formula; space group; system; observed; theory; remark; result
wurtzite GaAs; P63mc; +2.4% uniaxial strain along [11-20]; -; PBE; -; "E(ε) − E(0) 4.222 meV/atom; uniaxial normal stress (compression negative) 2.288 GPa"
tantalum diarsenide (TaAs₂); C2/m; (010)-plane biaxial strain: -0.8%; -; PW91; -; average volume per atom 18 Å^3/atom
TaSbO₅; I4mm; -; -; PBEsol; -; average volume per atom 18 Å^3/atom
OsPAs; Pmn2₁; -; -; PET-MAD-S 1.6 (machine-learned potential); -; average volume per atom 16 Å^3/atom
dipotassium fluorophosphate (K₂PO₃F); Pnma; +2.4% [100] uniaxial strain, lateral dimensions fixed; -; PBEsol; -; "E(ε) − E(0) 0.742 meV/atom; uniaxial normal stress (compression negative) 0.844 GPa"
Ti₄C₃N; R-3m; (0001)-plane biaxial strain: +2.4%; -; PBE; -; density of states within about 0.2 eV of the Fermi energy 0.199 states/eV per atom
IrNiCu; P3m1; -; -; PBE; -; total magnetic moment per atom 0.2 μB per atom
SnHf₂O₆; C2; -; -; PBEsol; doubtful; ΔHf -2.6 eV atom⁻¹
YSc₂InN₄; R3m; -; -; MACE-MPA-0+D3(BJ) (machine-learned potential); -; "VRH shear modulus G 123.4 GPa; modulus of elasticity (Hill average) 302.5 GPa; elastic stiffness c11 372.6 GPa; elastic stiffness c12 109.7 GPa; elastic stiffness c13 92.97 GPa; elastic stiffness c33 324.3 GPa"
KScHf₂O₆; P4/mmm; -; -; PBE; doubtful; ΔHf -2.9 eV atom⁻¹
CuAl5; R-3c; on the lattice of MoAl5; -; PBE; -; density of states within about 0.4 eV of the Fermi energy 0.413 states/eV per atom
CoPd₃GeSi₃; Pm; under 4 GPa; -; optB86b-vdW; -; density of states within about 0.2 eV of the Fermi energy 0.284 states/eV per atom
TiSiC₂; P3m1; 38% unlike-species pairs, P3m1 ordering; -; r2SCAN; -; hole effective mass (harmonic mean over directions) 0.723 mₑ
Ba3SeTe2; P3m1; P3m1 order with 12% unlike pairs; -; PBEsol; -; energy measured from that of the P-6m2 ordering with an unlike-pair fraction of 38% -5.633 meV/atom
In2AlGaNAs3; R3m; -; -; PBE; -; "theoretical density 5.096 g/cm3; mean distance to the closest neighbouring atom 2.392 angstrom; a 3.990 angstrom; lattice constant c 40.07 angstrom; mean N-site bond distance (CN = 4) 2.304 angstrom"
ZnCo2O4; Fd-3m; -; -; PBE+U; -; largest local magnetic moment (spin contribution) 0.000 μ_B
CaSn₃O₄; -; atomically thin sheet, +3% in-plane biaxial strain; -; PET-MAD-S 1.6+D3(BJ) (machine-learned potential); -; "E(ε) − E(0) 12.27 meV/atom; mean normal membrane stress (tension positive) 1.656 N/m"
Hg₁₁Ga₄P₄Cl₁₆; C2/m; -; -; LDA; -; electron effective mass m* 0.48 mₑ
WMo2S6; -; sheet; -; PBE; -; electron effective mass m* 0.41 mₑ
Ba₂TiSnO₆; Fm-3m; -; -; WC; -; electron effective mass m* 0.45 mₑ
HfV₂TiSi₈; Cm; -; -; r2SCAN; -; "theoretical density 5.446 g/cm3; mean distance to the closest neighbouring atom 2.471 angstrom; a 13.55 angstrom; unit-cell parameter b 3.507 angstrom; lattice constant c 7.097 angstrom; lattice angle β of the conventional cell 90.00 deg"
tantalum(IV) carbide (TaC); P6₃mc; -; -; PBE; -; "elastic stiffness c33 269.0 GPa; elastic stiffness c44 75.08 GPa"
Nb₂Mo₅; Fmmm; +1% [100] uniaxial strain; -; CHGNet 0.3.0 (machine-learned potential); -; "E(ε) − E(0) 0.592 meV/atom; uniaxial normal stress (compression negative) 1.131 GPa"
Ca₃ZrHf₂O₉; P4/mmm; -; -; SevenNet-0 (machine-learned potential); -; softest optical mode frequency at q = 0 (negative if unstable) -157.9 1/cm
Ir₂PtNiSi₄; Pm; +1.2% [100] uniaxial strain; -; PBE; -; "longest center-to-vertex distance in the Si coordination polyhedron 2.820 angstrom; average Poisson strain -0.368 %"
AgCuSn; I4/mmm; -; -; PBEsol; -; average volume per atom 17 Å^3/atom
1T-TiSe2; P-3m1; at 3 GPa; -; GFN1-xTB (tight binding); "doubtful: it relaxed to a cell whose proportions differ from the given one's by over 8%; without LO-TO splitting"; top zone-centre optical mode 268 1/cm
rock-salt ScN; Fm-3m; -; bulk modulus = 221 GPa (powder, synchrotron XRD in a diamond anvil cell to 53.9 GPa); r2SCAN; -; incompressibility 213 GPa
Hf₃ZrO₈; P-42m; (001) biaxial strain, ε∥ = -3.6%, ε⊥ = 0; -; r2SCAN; -; "E(ε) − E(0) 64.11 meV/atom; avg. in-plane stress (+ = tension) -27.35 GPa"
In₄SbN₃; P-43m; -; -; PBE+D3(BJ); -; density of states within about 0.2 eV of the Fermi energy 0.255 states/eV per atom
PbSnAs₂; R3m; using the PbGeAs₂ cell parameters; -; LDA; -; "density of states within about 0.2 eV of the Fermi energy 0.183 states/eV per atom; ⟨vF⟩ 3.962 10⁵ m/s"
TaNbC₂; P4/mmm; -; -; LDA; -; "density of states within about 0.2 eV of the Fermi energy 0.323 states/eV per atom; ⟨vF⟩ 8.727 10⁵ m/s"